HSE06+D3 run on Te4O9 (R-3) finished: volume per atom = 13.8 A^3/atom; vs experiment: volume 13.97 Å³/atom (diffraction)